DFT results

Calculations on CsCl-type ScPd with PBE yield a mean density of states in a window of roughly ±0.2 eV centred on E_F of 0.675 states/eV per atom and an average Fermi velocity of 6.239 10⁵ m/s. In the lab, unstrained Fe0.5Pd0.5 (alloy, Fm-3m) shows a saturation moment per atom of 1.586 μB. Calculations on PdFe (P4/mmm) (on the lattice of NiFe) with PBEsol yield a total magnetic moment per atom of 1.47 Bohr magnetons per atom. Calculations on BiAsSeTe2 (R3m) with HSE06 (remark: doubtful: the step to a band edge, which was taken from another method's bands, may not hold here) yield a calculated direct gap E_g,dir of 0.155 eV. With Stillinger-Weber (force field), we obtain for ordered Cd0.5Hg0.5S (P-4m2) (remark: without LO-TO splitting) an ω_max(Γ) of 368 cm⁻¹. Calculations on ordered Sn0.5Si0.25Ge0.25O2 (Immm) (biaxially strained by +3% in the (001) plane, cell otherwise fixed) with rigid-ion Morse (force field) yield a strain energy E_s of 37.52 meV atom⁻¹ and a mean in-plane normal stress in the tension-positive convention of 17.92 GPa. With PBEsol+SOC, we obtain for KAlF4 (I-4m2) a hole eff. mass (directional harmonic avg.) of 4.010 m₀. Calculations on Ga4As2NSb (Pm) with PBE yield a V/N of 21.6 Å³/atom. Calculations on a nanosheet of Hf2TiS3Se3 (biaxially strained in plane by +1%) with PBE yield a valence band maximum below the vacuum level of 5.72 eV. Calculations on LaPb2NbO6 (Pmm2) with HSEsol yield a calculated band gap E_g of 2.76 eV. Calculations on WAlN2 (P3m1) with LDA (VWN) yield a mean density of states in a window of roughly ±0.2 eV centred on E_F of 0.680 states/eV per atom and an average Fermi velocity of 2.417 10⁵ m/s. Calculations on AgTlSe (Pnma) with AM05 (remark: doubtful) yield an effective mass of electrons of 0.20 m₀. Calculations on ordered BeZnSe0.5S0.5Te (P3m1) with PBEsol yield a hole eff. mass (directional harmonic avg.) of 0.295 m₀. Calculations on ordered NaTa0.5Nb0.5O3 (P4/mmm) with HSE06@PBE yield a calculated direct gap E_g,dir of 3.836 eV. With PBEsol, we obtain for InScO3 (R3m) (on the lattice of InAlO3) a calculated band gap E_g of 3.25 eV. With PBEsol, we obtain for Ta3SbO10 (Pm) (-1.6% strain applied along the [100] axis) a cell parameter a of 5.200 Å, a b-axis lattice constant of 3.534 Å, a lattice parameter c of 12.47 Å, a ρ of 5.977 g/cc, a mean nearest-neighbour distance of 1.881 Å and a smallest first-neighbour distance of oxygen of 1.823 Å. In experiments on LaCuOSe (P4/nmm), the band gap is 2.8 eV (powder, diffuse reflectance absorption edge). With PBEsol0, we obtain for LaCuOSe (P4/nmm) a calculated band gap E_g of 3.36 eV. Calculations on BiTaO4 (Cmc21) (-0.75% uniaxial strain along [100]) with SevenNet-l3i5+D3(BJ) (machine-learned potential) yield a strain energy E_s of 0.848 meV atom⁻¹ and a σ_uniaxial (tensile > 0) of -2.614 GPa. As measured, CdSiO3 (P21/c) has a volume of 12.62 Å³/atom (293 K, diffraction). With SevenNet-0 (machine-learned potential), we obtain for CdSiO3 (Imm2) a V/N of 10.1 Å³/atom. With r2SCAN+rVV10, we obtain for KLiMn3O6 (C2) a calculated band gap E_g of 0.31 eV. With PBEsol, we obtain for BeTe3 (P-421m) a ΔE_f of 0.21 eV per atom. With PBE, we obtain for Zr2MoN3 (I4/mmm) a mean density of states in a window of roughly ±0.4 eV centred on E_F of 0.472 states/eV per atom and a highest Γ-point phonon frequency of the simulation cell of 596.2 cm⁻¹. With MACE-MPA-0+D3(BJ) (machine-learned potential), we obtain for ordered W0.5Mo0.5S2 (P-6m2) (P = 6 GPa) a V/N of 16.6 Å³/atom. Calculations on NbMo3Te8 (Pm) with LDA (remark: doubtful: it includes the strain energy of another functional's geometry) yield a ΔE_f of -0.29 eV per atom. With PBE+U, we obtain for Ni6MoO12 (R-3) a ΔE_f of -1.04 eV per atom. Calculations on a sheet of In2SeS (+1% uniaxial strain in its plane, at right angles to a shortest lattice vector) with LDA yield an effective mass of electrons of 0.20 m₀. Calculations on SiWO5 (Pm) with HSE06@PBE yield a calculated band gap E_g of 4.32 eV. Calculations on TiAs2S6 (Fdd2) (at the lattice parameters of TiP2S6) with LDA (remark: doubtful: it relaxed to a cell whose proportions differ from the given one's by over 8%) yield a calculated band gap E_g of 0.82 eV. Calculations on Ag2As2S3Te3 (Cm) with PBE yield an average As-site bond length (first coordination sphere) of 2.532 Å. With LDA, we obtain for Cs2MoHgF6 (Fm-3m) a total magnetic moment per atom of 0.20 Bohr magnetons per atom. With PBE, we obtain for WCo2 (P-3m1) a mean density of states in a window of roughly ±0.2 eV centred on E_F of 1.318 states/eV per atom, an average Fermi velocity of 2.831 10⁵ m/s, a spin polarisation of the electronic states near the Fermi level of -42.21 % and a maximum site-projected spin moment of 1.294 Bohr magnetons. With PBEsol, we obtain for ordered In0.5Ga0.5P0.5As0.5 (Pm) (-3% equibiaxial strain in (100)) a strain energy E_s of 21.22 meV atom⁻¹ and a mean in-plane normal stress in the tension-positive convention of -4.828 GPa. Calculations on ordered YSc1.5Ga0.5N3 (C2/m) with PBE yield a hole eff. mass (directional harmonic avg.) of 0.423 m₀, a G_VRH of 97.25 GPa and a Hill-averaged Young's modulus of 246.5 GPa.